First-principles data

LDA gives the barium copper arsenide BaCu2As2 [I4/mmm] an average volume per atom of 19.1 Å^3/atom.

PBE predicts that intermetallic BaMgSn [P4/nmm] has an average volume per atom of 33.5 Å^3/atom.

PBE predicts that the bismuth iodide BiI3 [P21] has an average volume per atom of 58.7 Å^3/atom. Experiment gives BiI3 (R-3) a volume of 42.23 Å³/atom (diffraction).

PBE predicts that the iron hafnium tantalum oxide FeHfTaO6 [P-421m] has an average volume per atom of 11.8 Å^3/atom.

r2SCAN predicts that the cesium platinum fluoride Cs3PtF [Cmcm] has an average volume per atom of 35.1 Å^3/atom.

PBE predicts that the rhenium oxide ReO3 [P63/mmc] has an average volume per atom of 13.5 Å^3/atom. Experimentally, ReO3 (Pm-3m) has a volume of 13.02 Å³/atom (diffraction).

PBE gives the chromium vanadium nitride CrV4N5 [P-6m2] an average volume per atom of 8.5 Å^3/atom.

r²SCAN+rVV10 predicts that Th2O9P2 [Cmce] has an average volume per atom of 16.5 Å^3/atom.

r2SCAN predicts that the neodymium copper silicide NdCuSi [P-6m2] has an average volume per atom of 20.4 Å^3/atom. In the lab, NdCuSi (P63/mmc) shows a volume of 20.01 Å³/atom (diffraction).

r²SCAN+rVV10 gives GeSe [Cmcm] an average volume per atom of 22.7 Å^3/atom. Experimentally, GeSe (Pnma) has a volume of 22.91 Å³/atom (diffraction).

r2SCAN gives the rubidium nickel phosphide Rb2NiP2 [Cmcm] an average volume per atom of 26.9 Å^3/atom.

r²SCAN+rVV10 gives KSbSe2 [P-1] an average volume per atom of 30.2 Å^3/atom. In experiments on it, the volume is 30.48 Å³/atom (diffraction).

r2SCAN gives the molybdenum ruthenium hydride Mo2RuH2 [P3m1] an average volume per atom of 9.7 Å^3/atom.

HSE06+D3 predicts that KCuF4 [I4/mcm] has an average volume per atom of 15.3 Å^3/atom.

HSEsol gives the potassium cadmium indium arsenide KCdInAs2 [I-4m2] an average volume per atom of 27.2 Å^3/atom.

r2SCAN gives LiBC [P-6m2] an average volume per atom of 7.7 Å^3/atom.

PBE predicts that K2SiH7 [R-3m] has an average volume per atom of 12.5 Å^3/atom.

PBE predicts that intermetallic EuMgAu [Pnma] has an average volume per atom of 25.2 Å^3/atom.

r²SCAN+U gives FeK2SiO4 [I-4] an average volume per atom of 15.1 Å^3/atom.

r2SCAN gives the europium tin phosphide EuSnP [P4/nmm] an average volume per atom of 26.5 Å^3/atom. In experiments on EuSnP (P4/nmm), the volume is 26.73 Å³/atom (diffraction).

r²SCAN+rVV10 predicts that CuK4O2Br2 [Ibam] has an average volume per atom of 25.8 Å^3/atom.

r2SCAN gives Na2K4TeO6 [P21/c] an average volume per atom of 15.4 Å^3/atom. In the lab, it shows a volume of 15.38 Å³/atom (diffraction).

PBEsol predicts that intermetallic PdPb2 [I4/mcm] has an average volume per atom of 22.9 Å^3/atom. In experiments on it, the volume is 22.95 Å³/atom (diffraction).

PBE gives MgSeO3 [Pnma] an average volume per atom of 11.8 Å^3/atom.